{"formula": "MgCu2SiS4", "sg": "I-42m, tetragonal", "xc": "r2SCAN", "unit-cell parameter a [Å]": 5.392, "lattice parameter c [Å]": 10.23}
{"formula": "ScHfRhZn", "sg": "P4mm, tetragonal", "xc": "r2SCAN", "unit-cell parameter a [Å]": 3.258, "lattice parameter c [Å]": 6.614}
{"formula": "Nb2Co2SiGe", "sg": "P-4m2, tetragonal", "xc": "HSEsol", "calculated energy band gap [eV]": 1.64}
{"formula": "USeTe", "sg": "Pnma", "xc": "r2SCAN", "N(E) within ~0.4 eV of E_F [states/eV per atom]": 0.729, "spin polarization P close to the Fermi level [%]": 86.63, "largest local magnetic moment (spin contribution) [μ_B]": 2.047}
{"formula": "In6AsSb5", "sg": "P4mm, tetragonal", "xc": "rMS-RPBEl", "N(E) within ~0.4 eV of E_F [states/eV per atom]": 0.414}
{"formula": "Ge2Sb4SeTe7", "sg": "Pm", "case": "neutral Te vacancy (site 6 of 7), 28-atom cell, from the pure elements", "xc": "rev-vdW-DF2", "remark": "doubtful: it includes the strain energy of another functional's geometry", "E_form [eV]": 1.66}
{"formula": "ZnPb3Se4", "sg": "Pm-3m, cubic", "xc": "PBEsol", "remark": "doubtful: the cell and its end members may not have kept one structure", "energy relative to the composition-weighted average of PbSe and ZnSe in their Fm-3m forms [meV atom⁻¹]": 107.0}
{"formula": "monoclinic SnF2", "xc": "HSE06", "unit-cell parameter a [Å]": 13.58, "cell parameter along the b axis [Å]": 5.172, "lattice parameter c [Å]": 14.07, "lattice angle β of the conventional cell [deg]": 110.0, "experiment": "a = 13.353, b = 4.907, c = 13.786 Å (diffraction, on the paper's own axes)"}
{"formula": "CaGa4O7", "sg": "C2/c, monoclinic", "case": "Ru-on-Ga substitution (site 2 of 2), site fraction 1/16", "xc": "PBEsol", "remark": "doubtful", "calculated largest eigenvalue gap in the neighborhood of the Fermi level [eV]": 1.847}
{"formula": "CaTaNi4Pd2", "sg": "P-4m2, tetragonal", "xc": "N12", "N(E) within ~0.4 eV of E_F [states/eV per atom]": 0.735, "energy relative to the composition-weighted average of CaTaPd6 and CaTaNi6 in their P4/mmm forms [meV atom⁻¹]": 23.60}
{"formula": "Nb2VPd9", "sg": "P4/mmm, tetragonal", "case": "neutral vanadium antisite on the Nb site, supercell of 24 atoms", "xc": "r2SCAN", "remark": "doubtful", "N(E) within ~0.4 eV of E_F [states/eV per atom]": 0.541, "spin polarization P close to the Fermi level [%]": 56.58}
{"formula": "CuAl5", "sg": "P-3m1, trigonal", "xc": "r2SCAN", "N(E) within ~0.4 eV of E_F [states/eV per atom]": 0.374}
{"formula": "RhCo2Ni2Al5(110) slab", "sg": "P4/mmm, tetragonal", "case": "film thickness 4.0 Å", "xc": "r2SCAN", "N(E) within ~0.2 eV of E_F [states/eV per atom]": 0.498, "spin polarization P close to the Fermi level [%]": 5.00, "largest local magnetic moment (spin contribution) [μ_B]": 1.592}
{"formula": "BaCoO3", "sg": "Cmcm", "case": "(010) surface, 9.6 Å film", "xc": "r2SCAN", "electron affinity χ [eV]": 3.27}
{"formula": "Ag3MnF7(010) slab", "sg": "Cm, monoclinic", "case": "film thickness 7.1 Å", "xc": "HSE03", "magnetic moment [Bohr magnetons per atom]": 0.27}
{"formula": "CaMnRhP2", "sg": "I-4m2, tetragonal", "xc": "HSE06", "N(E) within ~0.4 eV of E_F [states/eV per atom]": 0.292}
{"formula": "CaCu9Cd2(100) slab", "sg": "P4/mbm, tetragonal", "case": "film thickness 8.3 Å", "xc": "HSE06", "N(E) within ~0.2 eV of E_F [states/eV per atom]": 0.278}
{"formula": "Cs2TlVSe4", "sg": "I-42m, tetragonal", "case": "Pb-on-Tl substitution, site fraction 1/4", "xc": "r2SCAN", "total spin moment m_s of the cell [μ_B]": 1, "largest local magnetic moment (spin contribution) [μ_B]": 0.698}
{"formula": "RuIrPd", "sg": "P3m1, trigonal", "xc": "PBEsol", "mean atomic volume [Å³/atom]": 14.0}
{"formula": "Sc3GeN", "sg": "P4/mbm", "xc": "PBEsol", "enthalpy of formation [eV atom⁻¹]": -1.29}
{"formula": "PdAuAl4", "sg": "P4/mmm", "xc": "r2SCAN", "mean atomic volume [Å³/atom]": 17.6}
{"formula": "W2S2TeSe", "sg": "Imm2, orthorhombic", "xc": "PET-MAD-S 1.6+D3(BJ) (machine-learned potential)", "arithmetic mean of the Voigt and Reuss shear moduli [GPa]": 31.42, "modulus of elasticity (Hill average) [GPa]": 78.61, "highest Gamma-point phonon wavenumber of the calculated cell [cm^-1]": 416.4, "energy relative to the composition-weighted average of WSSe and WSTe in their P-6m2 forms [meV atom⁻¹]": -2.429, "Poisson's ratio (Hill)": 0.251}
{"formula": "CuS", "sg": "F-43m", "xc": "PET-OMAD-S (machine-learned potential)", "polycrystalline longitudinal sound velocity [km s⁻¹]": 4.902, "polycrystalline transverse sound velocity [km s⁻¹]": 1.781, "Θ_D (elastic) [K]": 235.0}
{"formula": "AgCu2Al2(100) slab", "sg": "P4/mbm, tetragonal", "case": "film thickness 10.7 Å", "xc": "PET-OMat-S (machine-learned potential)", "specific surface energy [J/m^2]": 1.09}
{"formula": "TaNi7", "sg": "Fm-3m, cubic", "case": "neutral Ni antisite on the Ta site, supercell of 32 atoms, under tantalum-rich conditions", "xc": "PBEsol", "E_form [eV]": 1.50}
{"formula": "SrPd2Sb", "sg": "Pnma, orthorhombic", "xc": "LDA", "remark": "doubtful: it includes the strain energy of another functional's geometry", "enthalpy of formation [eV atom⁻¹]": -0.77}
{"formula": "Cd5B3O9Cl", "sg": "Cm, monoclinic", "case": "neutral O vacancy (site 2 of 5), 36-atom supercell, referenced to the pure elements", "xc": "PBEsol", "E_form [eV]": 4.54}
{"formula": "V2GaC MAX phase", "case": "Cu-on-Ga substitution, site fraction 1/8", "xc": "HSEsol", "N(E) within ~0.4 eV of E_F [states/eV per atom]": 0.415}
{"formula": "TaWReS6", "case": "Cl substituting for S (next to 1 Re and 2 W) in a sheet, 1 in 30", "xc": "TM", "remark": "doubtful", "ionization potential (IP) [eV]": 4.99}
{"formula": "LaScNi4", "sg": "F-43m, cubic", "case": "Hf-on-Sc substitution, site fraction 1/4", "xc": "HSE06", "substitution energy E_sub [eV]": 0.76}
{"formula": "PdSnS", "sg": "P213", "case": "(001) surface, 6.1 Å film", "xc": "PET-OMAD-S (machine-learned potential)", "specific surface energy [J/m^2]": 0.72}
{"formula": "Pb2RuBiO6", "sg": "P21/c", "case": "(001) surface, 8.3 Å film", "xc": "PBEsol", "remark": "not the ground state", "specific surface energy [J/m^2]": 0.51}